DFT results

At the r2SCAN level, Mn$_2$Ti$_3$O$_8$ [C2/m, No. 12] (remark: not the ground state) shows a net magnetic moment μ of 0.8 Bohr magnetons per atom. According to MS-PBEl, Al substituting for Si (next to 6 Cr and 4 Si) in Cr$_3$Si$_4$ [I4/mmm, No. 139] (1 in 20) has an electronic DOS in a window of about ±0.4 eV centered on the Fermi energy of 0.345 states/eV per atom. According to r2SCAN, an atomically thin sheet of Li$_2$OsCl$_6$ [R$\bar{3}$, No. 148] (2 layers) has an electronic DOS in a window of about ±0.2 eV centered on the Fermi energy of 0.502 states/eV per atom, a spin polarisation near the Fermi level of -100 % and a max. atomic spin moment m$_s$ of 1.318 μ_B. At the PET-OMAD-S (machine-learned potential) level, Zn$_2$Si$_2$As$_3$P [C2, No. 5] shows a Debye temperature from elastic wave velocities of 384.1 K. According to DD-r²SCANH, a neutral O vacancy defect (site 3 of 4) in Lu$_2$Si$_2$O$_7$ [P2$_1$/c, No. 14] (44-atom cell) has a computed maximum bandgap in the neighbourhood of the Fermi energy of 5.705 eV and a computed gap between the highest occupied and lowest unoccupied levels of 5.705 eV. Experimentally, undoped Lu2Si2O7 (C2/m) has an optical gap of 7.15 eV (10 K, exciton peak in synchrotron VUV luminescence excitation). At the r²SCAN+D3(BJ)+SOC level, a neutral Si interstitial in BaCu2Si [Pmmn] (32-atom cell, from the pure elements) (remark: doubtful: it includes the strain energy of another functional's geometry) shows a ΔE$_f$ of 1.0 eV. At the PBEsol level, a neutral O interstitial defect in Ta$_4$CoAl [P4/mcc, No. 124] (24-atom cell) shows an electronic DOS in a window of about ±0.4 eV centered on the Fermi energy of 0.801 states/eV per atom. According to PBEsol, MnAlB [C2/m, No. 12] has a formation energy per atom of -0.3 eV atom⁻¹. According to r2SCAN, the (10-10) surface of Y2Pt4InGa [P-3m1] (7.7 Å film) has a γ$_{surf}$ of 1.7 J m-2. According to PBEsol, a neutral As vacancy (site 3 of 4) in a sheet of SiAs2 (48-atom cell, As-rich) has a ΔE$_f$ of 1.8 eV. According to rev-vdW-DF2, Cd substituting for Ga in Ba$_2$GaAl [R3m, No. 160] (1 in 7) (remark: doubtful: it includes the strain energy of another functional's geometry) has an energy of substitution of 0.8 eV. At the HSE06 level, Hg$_3$Zn$_3$Se$_4$Te$_2$ [Cm, No. 8] shows a lattice parameter a of 15.89 Å, a b of 4.303 Å, a c of 10.27 Å, a density ρ of 6.720 g cm⁻³, an average nearest-neighbour interatomic distance of 2.561 Å and a β (conventional cell) of 105.7 degrees. According to PET-OMat-S (machine-learned potential), In substituting for Si (next to 8 Mn and 6 Si) in Mn$_3$Si$_4$ [I4/mmm, No. 139] (1 in 20) has an energy of substitution of 2.4 eV. According to r2SCAN, a thin film exposing the (10$\bar{1}$0) face of Hf$_6$Sb$_2$As (about 13 Å thick (on the ordered crystal's own axes)) has an electronic DOS in a window of about ±0.2 eV centered on the Fermi energy of 0.611 states/eV per atom. According to PBEsol, the (11$\bar{2}$0) facet of Sc$_4$Au$_2$CuGa [R$\bar{3}$m, No. 166] (7.0 Å film) has an electronic DOS in a window of about ±0.2 eV centered on the Fermi energy of 0.834 states/eV per atom. According to PBEsol, the (110) facet of MnPd$_4$ [I4/m, No. 87] (4.3 Å film) (remark: not the ground state) has a γ$_{surf}$ of 2.1 J m-2.